DFT results

HSE gives Ga$_4$Al$_4$P$_5$As$_3$ (Pmm2, orthorhombic) a calculated largest spacing between adjacent energy levels near the Fermi level of 2.105 eV and a calculated E$_{gap}$ (HOMO-LUMO) of 2.105 eV.

HSE gives CaCuW$_2$O$_8$ (P$\bar{1}$, triclinic) (remark: doubtful) a calculated largest spacing between adjacent energy levels near the Fermi level of 3.106 eV.

vdW-DF3-opt2 predicts that Au substituting for Ag in Ag3NO3Se (R3c) (1 in 12) has a calculated largest spacing between adjacent energy levels near the Fermi level of 0.543 eV and a calculated E$_{gap}$ (HOMO-LUMO) of 0.543 eV.

r2SCAN+D3(BJ) predicts that a neutral Mo-on-W antisite (Mo(W)) in trigonal WMoAs2Br2 (P3m1, #156) (24-atom simulation cell) has a calculated largest spacing between adjacent energy levels near the Fermi level of 0.640 eV and a calculated E$_{gap}$ (HOMO-LUMO) of 0.640 eV.

HSE gives a neutral chlorine vacancy in CsZnInCl$_6$ (P312, trigonal) (supercell of 27 atoms) a calculated largest spacing between adjacent energy levels near the Fermi level of 2.372 eV, a calculated E$_{gap}$ (HOMO-LUMO) of 1.401 eV, a total spin magnetic moment of the cell of 1 Bohr magnetons and a maximum site-projected spin moment of 0.416 Bohr magnetons.

GGA-PBEsol gives Ru substituting for Tc in TcCl3 (R-3m) (1 in 6) (remark: doubtful) a calculated largest spacing between adjacent energy levels near the Fermi level of 0.268 eV.

In the lab, undoped NaAsS2 (P21/c) shows a band gap of 2.23 eV. DD-RSH-CAM predicts that a neutral arsenic-on-sodium antisite in NaAsS$_2$ (Cc, monoclinic) (supercell of 32 atoms) has a calculated largest spacing between adjacent energy levels near the Fermi level of 1.928 eV and a calculated E$_{gap}$ (HOMO-LUMO) of 1.928 eV.

r2SCAN+D3(BJ) gives Zn4S3Te (Amm2) a calculated largest spacing between adjacent energy levels near the Fermi level of 1.219 eV and a calculated E$_{gap}$ (HOMO-LUMO) of 1.219 eV.

r2SCAN0 predicts that a zirconium atom occupying a strontium lattice site (site 3 of 3) in Sr$_3$CaRu$_2$O$_9$ (P2$_1$/c, monoclinic) (1 out of 12) (remark: not the ground state; doubtful: the cell isn't fully relaxed) has a calculated largest spacing between adjacent energy levels near the Fermi level of 1.125 eV, a calculated E$_{gap}$ (HOMO-LUMO) of 1.125 eV, a total spin magnetic moment of the cell of 22 Bohr magnetons and a maximum site-projected spin moment of 1.805 Bohr magnetons.

In experiments on undoped MgTi2O5 (pseudobrookite, Cmcm), the band gap is 3.4 eV. HSE gives a phosphorus atom occupying an oxygen lattice site (next to 1 Mg and 3 Ti) in karrooite (MgTi$_2$O$_5$) (Cmcm, orthorhombic) (1 out of 30) a calculated largest spacing between adjacent energy levels near the Fermi level of 2.118 eV, a calculated E$_{gap}$ (HOMO-LUMO) of 2.118 eV, a total spin magnetic moment of the cell of 1 Bohr magnetons and a maximum site-projected spin moment of 0.464 Bohr magnetons.

r²SCAN gives a phosphorus atom occupying an arsenic lattice site in CuAl$_3$As$_2$Se$_2$ (P$\bar{4}$m2, tetragonal) (1 out of 8) a calculated largest spacing between adjacent energy levels near the Fermi level of 1.346 eV and a calculated E$_{gap}$ (HOMO-LUMO) of 1.346 eV.

r²SCAN gives YAgSn$_2$Se$_4$ (P2/m, monoclinic) a calculated largest spacing between adjacent energy levels near the Fermi level of 0.683 eV and a calculated E$_{gap}$ (HOMO-LUMO) of 0.683 eV.

r2SCAN+rVV10 gives a neutral indium vacancy (site 2 of 2) in CuIn$_2$Se$_3$Cl (P1, triclinic) (supercell of 35 atoms) a calculated largest spacing between adjacent energy levels near the Fermi level of 0.649 eV and a calculated E$_{gap}$ (HOMO-LUMO) of 0.333 eV.

HSE gives CsPH (P1, triclinic) a calculated largest spacing between adjacent energy levels near the Fermi level of 2.731 eV and a calculated E$_{gap}$ (HOMO-LUMO) of 2.731 eV.

B1WC predicts that LiOsF6 (R-3) (remark: doubtful) has a calculated largest spacing between adjacent energy levels near the Fermi level of 2.990 eV.

Measurements on undoped MgSiO3 (enstatite, Pbca) find a band gap of 8.8 eV (300 K, normal-incidence specular reflectance). DD-RSH-CAM gives a beryllium atom occupying a magnesium lattice site in MgSiO$_3$ post-perovskite (Cmcm, orthorhombic) (1 out of 6) a calculated largest spacing between adjacent energy levels near the Fermi level of 8.665 eV and a calculated E$_{gap}$ (HOMO-LUMO) of 8.665 eV.

r2SCAN+D3(BJ)-ATM predicts that a neutral fluorine interstitial in CsClF$_6$ (R$\bar{3}$, rhombohedral) (supercell of 24 atoms) has a calculated largest spacing between adjacent energy levels near the Fermi level of 2.256 eV and a calculated E$_{gap}$ (HOMO-LUMO) of 2.256 eV.

HSE gives a selenium atom occupying an oxygen lattice site (site 2 of 3) in Ba$_2$Sc$_2$O$_5$ (Pbam, orthorhombic) (1 out of 20) a calculated largest spacing between adjacent energy levels near the Fermi level of 3.474 eV and a calculated E$_{gap}$ (HOMO-LUMO) of 3.474 eV.

GGA-PBEsol predicts that a neutral O vacancy (site 1 of 2) in Ti2VO6 (P42/mnm) (36-atom cell) has a calculated largest spacing between adjacent energy levels near the Fermi level of 1.342 eV and a calculated E$_{gap}$ (HOMO-LUMO) of 0.000 eV.

Experiment gives undoped HgSe (F-43m) a band gap of 0.0 eV (zero-gap material). GW (G₀W₀@r2SCAN) gives a platinum atom occupying a mercury lattice site in cinnabar-type HgSe (P3$_2$21, trigonal) (1 out of 12) a calculated largest spacing between adjacent energy levels near the Fermi level of 0.781 eV and a calculated E$_{gap}$ (HOMO-LUMO) of 0.781 eV.

DD-r2SCANH predicts that a neutral potassium vacancy (8-fold site) in K$_4$MnBr$_6$ (R$\bar{3}$c, rhombohedral) (supercell of 44 atoms) has a calculated largest spacing between adjacent energy levels near the Fermi level of 5.078 eV, a total spin magnetic moment of the cell of 19 Bohr magnetons and a maximum site-projected spin moment of 4.673 Bohr magnetons.

HSE gives a neutral oxygen vacancy in KLaO$_2$ (P6$_3$/mmc, hexagonal) (supercell of 32 atoms) a calculated largest spacing between adjacent energy levels near the Fermi level of 3.550 eV and a calculated E$_{gap}$ (HOMO-LUMO) of 1.085 eV.

HSE gives a sodium atom occupying a barium lattice site in BaScCuTe$_3$ (Cmcm, orthorhombic) (1 out of 6) a calculated largest spacing between adjacent energy levels near the Fermi level of 0.875 eV and a calculated E$_{gap}$ (HOMO-LUMO) of 0.000 eV.

DD-PBE0 predicts that CdSnGeO$_5$ (C2/c, monoclinic) has a calculated largest spacing between adjacent energy levels near the Fermi level of 4.325 eV and a calculated E$_{gap}$ (HOMO-LUMO) of 4.325 eV.